Computed values

Q: What does r2SCAN meta-GGA give for orthorhombic ordered Zr0.5Ti0.5O2 (space group Cmcm)?
A: The modulus of rigidity is 36 GPa and the elastic modulus (E) is 92 GPa.
Measurements on Zr0.5Ti0.5O2 (alloy, Pbcn) find a Young's modulus of 161 GPa (impulse excitation on ceramics of several porosities).

Q: What does r²SCAN+rVV10 give for rock-salt thorium monoantimonide?
A: The modulus of rigidity is 35 GPa and the elastic modulus (E) is 92 GPa.

Task: estimate the GGA-PBEsol result for rhombohedral Al9Pd3Sm (space group R32).
Answer: modulus of rigidity 70 GPa and elastic modulus (E) 173 GPa

Q: What does r²SCAN+U give for rock-salt manganous oxide?
A: The modulus of rigidity is 68 GPa and the elastic modulus (E) is 179 GPa.
As measured, it has a shear modulus of 68.49 GPa (rock salt, single crystal, 296 K, Hill average from single-crystal constants, ultrasonic pulse) and a Young's modulus of 173 GPa (cubic, 293 K, polycrystal average from single-crystal data).

Q: What does GGA-PBEsol give for tetragonal Al2RhMn (space group I4/mmm)?
A: The modulus of rigidity is 80 GPa and the elastic modulus (E) is 205 GPa.

Task: estimate the r²SCAN+U result for monoclinic VTiO4 (space group C2/m).
Answer: modulus of rigidity 108 GPa and elastic modulus (E) 272 GPa

Q: What does r²SCAN+U give for CoF4 (space group P21/c)?
A: The modulus of rigidity is 15 GPa and the elastic modulus (E) is 37 GPa.

Task: estimate the r2SCAN meta-GGA result for tetragonal Al6GaCuLa2 (space group P4mm).
Answer: modulus of rigidity 54 GPa and elastic modulus (E) 131 GPa

Q: What does r2SCAN meta-GGA give for trigonal Mo2VInSe6 (space group P3m1)?
A: The modulus of rigidity is 15 GPa and the elastic modulus (E) is 39 GPa.

Task: estimate the r2SCAN meta-GGA result for tetragonal ordered ZnSn0.5Ge0.5P2 (space group I-4).
Answer: modulus of rigidity 49 GPa and elastic modulus (E) 121 GPa

Q: What does r2SCAN meta-GGA give for rhombohedral MoZnN2 (space group R3m)?
A: The modulus of rigidity is 112 GPa and the elastic modulus (E) is 295 GPa.

Q: What does r²SCAN+U+rVV10 give for orthorhombic FeCs3I5 (space group Cmmm)?
A: The modulus of rigidity is 7 GPa and the elastic modulus (E) is 18 GPa.